First-principles data

Measurements on unstrained FeS2 (Pnnm) find a volume of 13.61 Å³/atom (diffraction). At the TPSS level, marcasite FeS2 (Pnnm) (+1.2% uniaxial strain along [010]) shows an atomic volume of 13.7 Å³/atom. At the r2SCAN+rVV10 level, CS2 (P42/mnm) shows an atomic volume of 26.4 Å³/atom. According to r2SCAN+D3(BJ), Sn₂NbS₆ (R-3, #148) has an atomic volume of 22.5 Å³/atom. At the EAM (force field) level, Ni₅PdFe₂ (Pbam, #55) (+1% biaxial strain parallel to (001)) shows an atomic volume of 11.7 Å³/atom. According to LDA, CdIn2HfO6 (P-6m2) has an atomic volume of 13.2 Å³/atom. At the revTPSS level, Li₄OBr₂ (I4/mmm, #139) (+2% biaxial strain parallel to (110)) shows an atomic volume of 14.9 Å³/atom. At the r²SCAN level, ordered In₀.₄Ga₀.₆As (Imm2, #44) shows an atomic volume of 24.9 Å³/atom. According to rev-vdW-DF2, Sn5Ge3O8 (P4mm) (+2.4% biaxial strain in the (001) plane) has an atomic volume of 17.0 Å³/atom. According to r2SCAN+rVV10, PbPd₅As (P4/mmm, #123) has an atomic volume of 16.6 Å³/atom. At the SevenNet-l3i5 (machine-learned potential) level, InCu₃SrS₄ (Ama2, #40) shows an atomic volume of 20.6 Å³/atom. At the optB88-vdW level, K2HfHF5 (Amm2) (at 4 GPa) shows an atomic volume of 12.6 Å³/atom. At the HSE level, Cu₂Ru₃Ba (P6/mmm, #191) shows an atomic volume of 17.2 Å³/atom. At the PET-MAD-S 1.6 (machine-learned potential) level, RhPd₃La₄ (P-1, #2) (ordered P1 structure with 25% unlike-atom pairs) shows an atomic volume of 24.6 Å³/atom. According to r²SCAN, MoAsP (Pca2₁, #29) (+1% biaxial strain parallel to (001)) has an atomic volume of 16.1 Å³/atom. According to r²SCAN, Mo₄Ti₅ (P-3m1, #164) (+2.4% biaxial strain parallel to (10-10)) has an atomic volume of 16.3 Å³/atom. At the SOGGA level, Ag₃Nb (Fm-3m, #225) shows an atomic volume of 16.6 Å³/atom.